First-principles data

| Formula | Space group | Theory | Volume [Å³/atom] | experimental value |
|---|---|---|---|---|
| delafossite AgFeO$_2$ | No. 166 | r2SCAN+U | 12.5 | volume = 12.39 Å³/atom (diffraction) |
| LaSb$_5$O$_9$ | No. 8 | r2SCAN+rVV10 | 16.1 | - |
| LiTiCoSn | No. 216 | r2SCAN | 13.9 | - |
| Nb$_5$Ga$_3$ | No. 140 | r2SCAN | 16.8 | volume = 16.78 Å³/atom (diffraction) |
| Pd$_7$Au$_3$ | No. 12 | r2SCAN | 15.7 | - |
| HgGa$_4$P$_4$Se | No. 160 | r2SCAN | 21.7 | - |
| Co$_2$P$_5$O$_{16}$ | No. 13 | r2SCAN+U | 12.6 | - |
| Ba$_3$Ti$_3$O$_6$(BO$_3$)$_2$ | No. 189 | r2SCAN | 12.8 | volume = 13.03 Å³/atom (diffraction) |
| Cs4Pd(PO4)2 | P-1 | HSE06 | 21.9 | - |
| CaNi$_4$P$_3$ | No. 123 | r2SCAN | 13.2 | - |
| K3FeO3 | C2/m | r2SCANh | 17.7 | volume = 18.04 Å³/atom (diffraction) |
| Na$_3$BeH$_5$ | No. 140 | r2SCAN+rVV10 | 10.7 | - |